compound & symmetry & system & theory & remark & result & experimental value \\
\hline
hcp Ru & - & - & vdW-DF2 & - & aggregate shear modulus 154 GPa; Young's modulus (isotropic average) 383 GPa; isotropic Poisson's ratio 0.242; elastic stiffness coefficient c11 448 GPa; elastic stiffness coefficient c12 143 GPa; elastic stiffness coefficient c13 136 GPa & shear modulus = 172 GPa, Young's modulus = 431.49 GPa (polycrystal, 298 K), Poisson's ratio = 0.25 (hcp, 298 K, annealed), C11 = 569.9 GPa (hcp, single crystal, 173 K), C12 = 187.4 GPa (hexagonal, single crystal, 293 K, ultrasonic), C13 = 168 GPa \\
jeppeite (K2Ti6O13) & C2/m & - & DFT (PBE) & - & unit-cell edge length a 15.806 Å; b 3.811 Å; lattice constant c 9.228 Å; lattice parameter β 100.22 deg & - \\
pyrite-type RuSe2 & - & - & BLYP & - & calculated bandgap 0.36 eV & band gap = 0.9 eV \\
barium manganese oxide (BaMnO3) & #186 & on the r2SCAN+U structure & CAM-B3LYP & - & calculated minimum direct energy gap 7.04 eV & - \\
calcite-type MnCO3 & - & - & hybrid DFT (HSE06) & - & B0 107 GPa & bulk modulus = 107 GPa \\
cubic Ag2MoO4 & - & on the r2SCAN structure & LC-ωPBE & - & calculated minimum direct energy gap 9.05 eV & optical gap = 3.38 eV (the highest of five samples, the lowest being 3.30 eV, at an unstated temperature, by diffuse reflectance, on a powder) \\
C15 GdFe2 & Fd-3m & - & vdW-DF2 & - & average volume per atom 17.6 A^3/atom & - \\
sylvanite AgAuTe4 & - & - & rVV10 & - & aggregate shear modulus 18.4 GPa; Young's modulus (isotropic average) 47.0 GPa; isotropic Poisson's ratio 0.275; elastic stiffness coefficient c11 58.0 GPa; elastic stiffness coefficient c12 27.7 GPa; elastic stiffness coefficient c13 23.6 GPa & - \\
huebnerite MnWO4 & - & - & optB88-vdW & in its own antiferromagnetic order & net magnetic moment μ 0.00 μB/atom & - \\
cesium zinc tin selenide (Cs2ZnSn3Se8) & #19 & - & r2SCANh & - & calculated bandgap 2.27 eV & band gap = 2.12 eV (orthorhombic) \\
spinel Fe2GeO4 & - & - & r2SCANh & - & unit-cell edge length a 8.391 Å & a = 8.411 Å (spinel, normal spinel) \\
C40 VSi2 & P6422 & - & rVV10 & - & longitudinal wave velocity vl 8.92 km/s; shear wave velocity 5.65 km/s; θ_Debye 789 K & longitudinal speed of sound = 8.757 km/s (ultrasonic), transverse speed of sound = 5.54 km/s (by ultrasonic measurement), Debye temperature = 665 K (calorimetric, low-temperature specific heat) \\
rock-salt SrS & Fm-3m & on the r2SCAN+rVV10 structure & r2SCAN+rVV10 with independent particles and r2SCAN+rVV10's gap, at long wavelengths & - & RI 2.14; double refraction 0.000 & refractive index = 2.107 (at 589 nm, tabulated sodium D-line value) \\
AlOCl & #59 & - & DFT (PBEsol) & - & unit-cell edge length a 3.138 Å; b 3.640 Å; lattice constant c 8.369 Å & a = 3.61, b = 3.62, c = 7.67 Å (diffraction, on the paper's own axes) \\
Cd4P2I3 & #61 & - & B3LYP & - & unit-cell edge length a 12.992 Å; b 13.358 Å; lattice constant c 13.123 Å & a = 12.654, b = 12.89, c = 12.725 Å (diffraction, on the paper's own axes) \\
galena (PbS) & Fm-3m & - & r2SCAN0 & negative for an imaginary frequency, though too near zero to be told from a real one & transverse optical phonon frequency at the Γ point -13.2 1/cm & zone-centre TO phonon = 67 cm⁻¹ (NaCl type, 77 K) \\